1. Zr4AgCu in P4/mmm, #123: DFT-HSE06 mean atomic volume 20 Å^3/atom
2. LaGa2Al4 in Cmmm, #65: TM density of states within about 0.2 eV of the Fermi energy 0.548 states/eV per atom
3. YScO4 in Cm, #8, -1% (010) biaxial strain: HSE06+BSE lowest direct exciton binding energy 1.198 eV, optical gap (lowest bright exciton) 4.344 eV, refractive index at 589 nm including excitonic effects 2.125
4. TlHF2 in R-3m, #166: DFT-PBEsol (remark: doubtful: two programs disagree under PBEsol) ε(0) 15
5. LiAgS in F-43m, #216: AM05 (remark: without LO-TO splitting) highest-frequency Γ mode without LO–TO splitting 270 cm-1
6. Au2Zn4GeSi in P-6m2, #187: DFT-r2SCAN crystal density 9.229 g/cc, average nearest-neighbor distance ⟨d_NN⟩ 2.589 Å, cell parameter a 4.485 Å, cell parameter along the c axis 7.809 Å, mean bond length between the Au site and its 11 nearest neighbours 2.761 Å
7. SnCdZnO3 in P-3m1, #164: DFT-PBEsol lowest ω_opt(Γ) (< 0 if imaginary) -85.08 cm-1
8. TlIO3 in R3m: DFT-HSE06 mean atomic volume 19 Å^3/atom
9. MgNbCu4 in F-43m, #216: DFT-r2SCAN mean atomic volume 14 Å^3/atom
10. Mg3RhGa2 in Immm: r2SCAN+SOC density of states within about 0.2 eV of the Fermi energy 0.432 states/eV per atom
11. HfTiZnCu in P4mm, #99: DFT-PBEsol density of states within about 0.2 eV of the Fermi energy 0.414 states/eV per atom, ⟨v_F⟩ 4.373 10⁵ m/s, VRH shear modulus G 54.84 GPa, VRH Young's modulus 144.2 GPa, elastic stiffness c11 179.2 GPa, elastic stiffness c12 97.68 GPa
12. Cu2Ga2Sn in P-3m1, #164: PET-OMat-S (machine-learned potential) elastic stiffness c44 12.01 GPa, Poisson's ratio (Voigt–Reuss–Hill average) 0.425, v_L (polycrystal) 3.395 km s⁻¹, v_t (polycrystal) 1.229 km s⁻¹, θ_D^el 158.0 K
13. Ba2Ag5AsSe5S in Cm: DD-RSH-CAM+SOC computed energy band gap 1.2 eV
14. KTlCu2Br4 in I222, #23: DFT-r2SCAN effective mass of electrons 5.88 mₑ
15. Ba2LaNbO6 in C2/m, #12: DFT-r2SCAN computed energy band gap 3.6 eV
16. CaCo2B2O in I4/mmm: PBEsol+DMFT computed energy band gap 0.0 eV
17. β-MoSi2 in P6222, #180, -2.4% (10-10) biaxial strain: PET-OMat-S+D3(BJ) (machine-learned potential) (remark: without LO-TO splitting) highest-frequency Γ mode without LO–TO splitting 474 cm-1; vs experiment: unstrained MoSi2 (I4/mmm): highest zone-centre phonon = 440 cm⁻¹ (Raman scattering)
18. BaAg2SiSe4 in I-42m, #121, +0.5% (001) biaxial strain: DFT-HSE06 computed minimum direct band gap 1.957 eV, ΔE vs. the undeformed cell 0.290 meV/atom, half-trace of the in-plane stress tensor (compression negative) 0.357 GPa
19. NdRuAsO in P4/nmm, #129: PBEsol+DMFT maximum long-time d-shell magnetic moment in the paramagnetic phase 0.096 Bohr magnetons, highest instantaneous on-site magnetic moment of the d electrons 1.473 Bohr magnetons, quasi-particle mass in units of the bare band mass 1.151
20. BaNa2HfSe3S in Cm: DFT-PBEsol average Na-site bond length (first coordination sphere) 3.013 Å
21. Ge4S7O in P1, #1: SevenNet-0 (machine-learned potential) VRH shear modulus G 12.12 GPa, VRH Young's modulus 28.63 GPa, frequency of the highest optical mode at Γ in the computed cell 703.2 cm-1, mixing enthalpy with respect to P41212 GeO2 and P41212 GeS2 23.31 meV/atom, Poisson's ratio (Voigt–Reuss–Hill average) 0.181, v_L (polycrystal) 3.187 km s⁻¹
22. SeO2 in Fdd2, #43: PBEsol+D3(BJ) computed minimum direct band gap 3.185 eV
23. MgOsO4 in Pnc2, #30: DFT-r2SCAN (remark: doubtful) lowest ω_opt(Γ) (< 0 if imaginary) 165.3 cm-1
24. Pd4Ni in I4/mmm, #139, under uniaxial strain of -2% in the [110] direction: DFT-HSE06 density of states within about 0.2 eV of the Fermi energy 0.474 states/eV per atom, spin polarization near the Fermi level -58.19 %, maximum spin magnetic moment on a single atom 1.364 Bohr magnetons, ΔE vs. the undeformed cell 1.561 meV/atom, uniaxial stress (tension positive) -1.643 GPa